G0W0 from HSE06 with spin-orbit coupling run on PbSb2Te4 (R-3m), start: HSE06 finished: class margin from G₀W₀ quasiparticle energies = 0.21 eV, E_inv (G0W0, negative for inverted bands) = -0.21 eV
r²SCAN+rVV10, from the Fermi surface run on Ni3GeH (Pm-3m) finished: average plasma frequency = 4.70 eV
r²SCAN, for the best-conducting or the mean polarisation run on ThCu2Si2 (I4/mmm) (remark: above a zero of ε1 at 0.95 eV that is too damped to count) finished: lowest plasmon energy (best-conducting or mean polarization) = 15.92 eV
r2SCAN run on Sr4(CN2)N2 (Pnma) finished: G-modulus = 21 GPa, elastic modulus = 55 GPa
r²SCAN+rVV10 run on Ta2O5 (C2) finished: mean atomic volume = 11 Å^3/atom; vs expt.: Ta2O5 (Pmmm): volume = 12.73 Å³/atom (diffraction)
HSE06, with r²SCAN's spin-orbit correction run on Ba3MgSb2O9 (P63/mmc), wavelength: 213, thickness: 1200, diameter: 40, bias: 3, gap: HSE06, bands: semilocal, electron mobility: 200 (remark: with an input set by hand) finished: theoretical photodiode Eg = 4.83 eV
r²SCAN+rVV10 run on TiNiSb (F-43m), (331) surface finished: γ_surf = 1.5 J m⁻²
r²SCANh run on Mg2ZrO4 (P4122) finished: theoretical lowest direct bandgap = 6.13 eV, theoretical band gap including spin-orbit coupling = 6.12 eV, density ρ = 4.13 g/cm^3, energy relative to competing phases = 67 meV atom⁻¹
perturbation theory (r²SCAN) run on ZnAl2GeN4 (Pmn21), temperature: 300, bands: hse06, carriers: electrons, doping: 19 finished: ion-clamped dielectric constant passed to AMSET = 4.8
AMSET (on r²SCAN's bands) run on PbBiO2I (I4mm) finished: μn (photodiode) = 5.6 cm2/V·s, hole drift mobility in the photodiode = 5.1 cm2/V·s
r²SCAN+rVV10 run on sinhalite (MgAlBO4) finished: G-modulus = 124 GPa, elastic modulus = 304 GPa
Eliashberg theory (on r²SCAN's linear response, with PBEsol's spin-orbit correction) run on W2Si (I4/mcm), spin-orbit: if heavy finished: Tc from the isotropic Eliashberg equations using r2SCAN with any SOC correction applied = 2.7 K, anisotropic Eliashberg Tc with the r2SCAN functional (incl. SOC correction, if any) = 2.8 K, dimensionless e-ph coupling constant = 0.59, logarithmically averaged phonon energy ħω_log = 16.7 meV, Sommerfeld constant from r2SCAN with any spin-orbit coupling correction included = 6.00 mJ/(mol K²), intrinsic London penetration depth from r²SCAN, with any correction for spin-orbit coupling = 46 nm
r2SCAN run on AcHf2N3 (P-3m1) finished: density ρ = 12.37 g/cm^3, energy relative to competing phases = 27 meV atom⁻¹, E_coh = 6.79 eV atom⁻¹, Fermi-level density of states = 0.21 per eV per atom
r2SCAN run on SrNb7O9 (P4/mmm) finished: G-modulus = 126 GPa, elastic modulus = 316 GPa
r²SCAN, with independent particles run on ZrPd6Cu (P4/mmm) finished: film extinction coefficient at 193 nm = 1.80, film n at 193 nm = 1.24
r²SCAN+rVV10 run on Cd2Sn2As3P (C2) finished: highest principal lattice thermal conductivity (LTC) at 300 K from an r2SCAN phonon BTE calculation = 8.65 W/m-K